Formula & Symmetry & Case & Theory & Remark & Result & measured \\
\hline
Ga$_{2}$InN$_{3}$ & Cm, #8 & - & HSE06@PBE & - & computed direct gap E$_{g}$,dir 1.756 eV & - \\
ordered In$_{0.5}$Ga$_{0.5}$P & P3m1, #156 & - & GFN1-xTB (tight binding) & - & atomic volume 24.1 Å³/atom & - \\
Ga$_{3}$InO$_{8}$Zn$_{2}$ & R$\bar{3}$m, #166 & on the lattice of Zn2InAl3O8 & SCAN & doubtful & m$_{h}$* (harmonic average over directions) 2.681 mₑ & - \\
Ca2ZrPbO6 & P4/mmm & - & MACE-MPA-0+D3(BJ) (machine-learned potential) & without LO-TO splitting & highest phonon wavenumber at q = 0 (without LO–TO splitting) 797 cm-1 & - \\
CO$_{4}$Sn & Cc, #9 & - & r2SCAN+rVV10 & doubtful & m$_{h}$* (harmonic average over directions) 5.359 mₑ & - \\
Ag$_{7}$In$_{3}$ & C2, #5 & - & PBE+D3(BJ) & - & electronic density of states near the Fermi level (within about 0.2 eV) 0.265 states/eV per atom & - \\
body-centered cubic Li & - & - & GGA-PBE & - & atomic volume 20.2 Å³/atom & volume 21.61 Å³/atom (293 K, diffraction) \\
ordered W$_{0.5}$Mo$_{0.5}$ & Pmmm, #47 & -4.5% biaxial strain in the (100) plane & MACE-MPA-0 (machine-learned potential) & - & atomic volume 15.1 Å³/atom & - \\